Simulation summary

With r2SCAN, we obtain for SnSi3 (R3m, #160) (fixed GeSi3 cell) (remark: doubtful: the gap is so narrow that the bands may be crossed or inverted) a calculated direct gap E_g,dir of 0.921 eV. With PET-OMat-S (machine-learned potential), we obtain for MnZrBa2O6 (P4/mmm, #123) a G_Hill of 87.35 GPa, a VRH-averaged elastic modulus E of 214.9 GPa, a second-order elastic constant C11 of 241.5 GPa, a second-order elastic constant C12 of 76.93 GPa, a second-order elastic constant C13 of 72.63 GPa and a second-order elastic constant C33 of 266.8 GPa. Calculations on rutile (TiO2) ((110) in-plane biaxial strain of +2.4%, no out-of-plane cell relaxation) with rigid-ion Morse (force field) yield a strain energy per atom of 20.37 meV atom⁻¹ and a mean in-plane stress (negative in compression) of 12.23 GPa. Calculations on Hg3SSeTe (P3m1, #156) with PBE (remark: doubtful) yield a second-order elastic constant C13 of 27.12 GPa, a second-order elastic constant C33 of 70.63 GPa and a second-order elastic constant C44 of 11.73 GPa. Calculations on Cu2Sb-type AlMnGe (P4/nmm, #129) with PBE yield a net magnetic moment μ of 0.65 Bohr magnetons per atom. As measured, it has a saturation moment per atom of 0.567 μB (Cu2Sb type). With GFN1-xTB (tight binding), we obtain for AlB5P6 (Amm2, #38) an average volume per atom of 17.6 Å³/atom. Calculations on Cu3Au-type Pt3Mn with PBEsol yield a second-order elastic constant C12 of 200.0 GPa, a second-order elastic constant C44 of 130.1 GPa, a maximum local spin moment of 3.693 Bohr magnetons, a Poisson's ratio (Voigt–Reuss–Hill average) of 0.317, a longitudinal wave speed c_L in a polycrystal of 4.614 km/s and a transverse elastic wave velocity in the polycrystal of 2.389 km/s. In the lab, it shows an ordered moment of 3.6 μB (for Mn, 77 K, neutron diffraction with magnetization). With PBE, we obtain for Nb3AsP2 (Cm) a D(E) averaged from about 0.4 eV below to about 0.4 eV above E_F of 0.279 states/eV per atom.